First-principles data

DFT-PBE run on Cs2SnPbI6 (P4/m) finished: average volume per atom = 49.9 Å³ per atom
PET-OMat-S (machine-learned potential) run on orthorhombic HfTi2N3 (Immm, orthorhombic), +1.2% uniaxial strain along [100] finished: average volume per atom = 10.5 Å³ per atom
DFT-PBE run on TmMn4Al8 (I4/mmm) finished: average volume per atom = 15.0 Å³ per atom
MACE-MPA-0 (machine-learned potential) run on rhombohedral CuZnO2 (R3m, rhombohedral) finished: average volume per atom = 12.1 Å³ per atom
DFT-r2SCAN run on Li4GeCO6 (C2), at 16 GPa finished: average volume per atom = 8.3 Å³ per atom
GFN1-xTB (tight binding) run on trigonal ordered BiTe0.5Se0.5 (P3m1, trigonal) finished: average volume per atom = 28.6 Å³ per atom
SevenNet-l3i5 (machine-learned potential) run on tetragonal PbGeZr2O6 (P4/mmm, tetragonal) finished: average volume per atom = 14.6 Å³ per atom
DFT-r2SCAN run on RhAl3 (R-3m) finished: average volume per atom = 15.0 Å³ per atom
DFT-PBEsol run on orthorhombic RuCo3Ni2 (Pmmm, orthorhombic) finished: average volume per atom = 11.0 Å³ per atom
DFT-r2SCAN run on C15 Be2Ta, at 12 GPa finished: average volume per atom = 10.8 Å³ per atom
r²SCAN+D3(BJ) run on wurtzite indium nitride (P6_3mc, hexagonal) finished: average volume per atom = 15.4 Å³ per atom [experiment: volume = 15.39 Å³/atom (diffraction)]
DFT-PBE run on BaSrPd4P4 (C2/m) finished: average volume per atom = 18.6 Å³ per atom
DFT-r2SCAN run on B1 cesium iodide finished: average volume per atom = 59.2 Å³ per atom [experiment: CsI (Pm-3m): volume = 47.62 Å³/atom (diffraction)]
MACE-MPA-0+D3(BJ) (machine-learned potential) run on trigonal ordered Ge0.25Si0.75O2 (P321, trigonal) finished: average volume per atom = 16.2 Å³ per atom
DFT-PBE run on Cd2HgS2Se (Imm2) finished: average volume per atom = 27.8 Å³ per atom
MACE-MPA-0 (machine-learned potential) run on hexagonal CrP (chromium phosphide) (P6_3/mmc, hexagonal) finished: average volume per atom = 12.4 Å³ per atom [experiment: CrP (Pnma): volume = 12.47 Å³/atom (diffraction)]
DFT-r2SCAN run on tetragonal ordered GaAs0.2Sb0.8 (P4/mmm, tetragonal) finished: average volume per atom = 22.3 Å³ per atom
SCAN run on hcp hafnium finished: average volume per atom = 21.7 Å³ per atom [experiment: volume = 22.38 Å³/atom (diffraction)]
PBE+D3(BJ) run on 2H-WSe2 (P63/mmc), +1.2% biaxial strain in the (0001) plane finished: average volume per atom = 20.3 Å³ per atom [experiment: unstrained WSe2 (P63/mmc): volume = 20.26 Å³/atom (diffraction)]
DFT (LDA) run on rhombohedral TaAl (R-3m, rhombohedral) finished: average volume per atom = 16.5 Å³ per atom
AM05 run on B1 lanthanum antimonide, at 2 GPa finished: average volume per atom = 32.6 Å³ per atom [experiment: LaSb (Fm-3m) at ambient pressure: volume = 33.93 Å³/atom (diffraction)]
PET-OMAD-S (machine-learned potential) run on orthorhombic ordered Zr0.5Ti0.5H (Pmmm, orthorhombic), +2% biaxial strain in the (010) plane finished: average volume per atom = 11.5 Å³ per atom
vdW-DF-cx run on AuCuSn8 (C222), -0.8% uniaxial strain along [010] finished: average volume per atom = 25.0 Å³ per atom
DFT-r2SCAN run on tetragonal TiW4Ru5 (P4/mmm, tetragonal), +2.4% biaxial strain in the (001) plane finished: average volume per atom = 15.1 Å³ per atom
DFT-PBE run on orthorhombic ordered W0.75Mo0.25O3 (Pmm2, orthorhombic), -0.8% biaxial strain in the (001) plane finished: average volume per atom = 14.3 Å³ per atom
DFT-PBE run on trigonal In2AlAsSb2 (P3m1, trigonal) finished: average volume per atom = 31.9 Å³ per atom
DFT-PBEsol run on orthorhombic TiPtSi4 (Amm2, orthorhombic) finished: average volume per atom = 14.0 Å³ per atom
SevenNet-l3i5 (machine-learned potential) run on cubic Hf3SnO8 (P-43m, cubic) finished: average volume per atom = 11.3 Å³ per atom
DFT-PBEsol run on Ni2CuSn (Amm2) finished: average volume per atom = 12.8 Å³ per atom [experiment: Ni2CuSn (Fm-3m): volume = 13.05 Å³/atom (diffraction)]
MACE-MPA-0 (machine-learned potential) run on rhombohedral ordered Cd0.25Zn0.75Se (R3m, rhombohedral) finished: average volume per atom = 25.2 Å³ per atom
MACE-MPA-0 (machine-learned potential) run on Zn4S3O (P3m1) finished: average volume per atom = 18.2 Å³ per atom
optB88-vdW run on orthorhombic Ta2Mo2Ge3Si5 (Amm2, orthorhombic) finished: average volume per atom = 15.2 Å³ per atom